Computed values

Compound  Symmetry  System  Functional  Remark  Result  measured
BiLa2O5  No. 5  neutral vacancy on the O sublattice (site 4 of 5), 32-atom simulation cell, with respect to the elemental phases  DFT (PBEsol)  doubtful: a reported test of magnetic order or of stability may not show what is said of it  E_form 1.02 eV  -
tritin tetroxide  No. 55  (100) surface, 7.3 Å thick film  PET-OMAD-S (machine-learned potential)  -  surface energy 0.24 J m⁻²  -
MoW8Nb2  No. 12  -  r2SCAN meta-GGA  -  a 16.27 Å; unit cell dimension b 3.181 Å; length of lattice vector c 7.130 Å; mass per unit volume 16.34 g/cm3; ⟨dNN⟩ 2.733 Å; lattice parameter β (conventional cell) 105.2 deg  -
Mg2PdGa8  P4/mmm  neutral Ga vacancy (site 2 of 3), 33-atom cell, from the pure elements  r2SCAN meta-GGA  -  E_form 0.42 eV  -
Pb7Sn2  P-31m  -  optB86b-vdW  -  DOS near EF (about ±0.4 eV) 0.471 states/eV per atom  -
MoTe2  P-6m2  sheet, 2 layers  HSE06 hybrid DFT  -  computed direct gap Eg,dir 1.452 eV; hole effective mass (harmonic mean over directions) 0.558 m₀  bulk MoTe2 (P63/mmc): smallest direct gap = 1.06 eV (spectroscopic ellipsometry)
BiCa2As  No. 123  -  r2SCAN meta-GGA  -  computed bandgap energy 0.00 eV  -
cubic BaFeO3  Pm-3m  -  r2SCAN meta-GGA  -  DOS near EF (about ±0.4 eV) 0.169 states/eV per atom; maximum local spin moment 3.404 μ_B  -
ZrLa2O5  No. 63  Ca replacing La, substitution level 1/8  HISS  doubtful  computed widest band gap in the vicinity of the Fermi level 3.151 eV  -
SnGe2ZnO4  No. 6  -  r2SCAN+rVV10  -  mean atomic volume 15.7 Å³/atom  -
Al3AsSb2  I-4m2  Ge substituting for As, 1 in 9  r2SCAN meta-GGA  doubtful  total magnetic moment per cell 0.250 μ_B; maximum local spin moment 0.040 μ_B  -
TiGaCr3Se8  No. 160  -  vdW-DF2  -  maximum local spin moment 2.828 μ_B  -
VTiS3  No. 11  (100) surface, 11.4 Å thick film  DFT (PBEsol)  -  work function 4.77 eV  -
CaCuSb  P63/mmc  (11-20) surface, 6.6 Å film  r2SCAN meta-GGA  -  VBM depth below vacuum 4.29 eV  -
B3Si  Imma  Tl substituting for Si (site 1 of 2), 1 in 16  DFT (PBEsol)  doubtful: the cell isn't fully relaxed  ΔE_sub 2.82 eV  -
Zr2Zn3Ga3  Pmmm  Tl substituting for Ga (next to 2 Ga, 6 Zn and 4 Zr), 1 in 12  WC  -  DOS near EF (about ±0.4 eV) 0.264 states/eV per atom  -